Calculated properties

crystal	space group	case	method	volume per atom [Å3/atom]	lab value
Al3GaGeSb2Te	Cm	-	r2SCAN meta-GGA	28.1	-
Hf3Al2B4	R32	-0.8% uniaxial strain along [1-100]	PET-OMAD-S (machine-learned potential)	12.2	-
AgCuGe2La2	P-6m2	-	r2SCAN+SOC	23.2	-
lithium aluminum selenide (LiAlSe2)	P-3m1	-	DFT-LDA	17.7	-
Cl6RbSbZn	P312	-	HSE06 hybrid DFT	31.9	-
CN2Ru3	Amm2	-	r2SCAN meta-GGA	10.6	-
AgAl5	Pmmm	-	HSE06 hybrid DFT	16.6	-
MoS6W	P4cc	-	rev-vdW-DF2	24.2	-
AuBaZn2	R3m	-	r2SCAN meta-GGA	25.3	-
F6NiSn	R-3	at 2.5 GPa	MS-PBEl	12.9	F6NiSn (R-3) at ambient pressure: volume = 13.18 Å³/atom (diffraction)
SrS2	I4/mcm	at 3 GPa	PET-MAD-S 1.6 (machine-learned potential)	22.9	-
GeSc2Se	R-3m	-	r2SCAN meta-GGA	21.0	-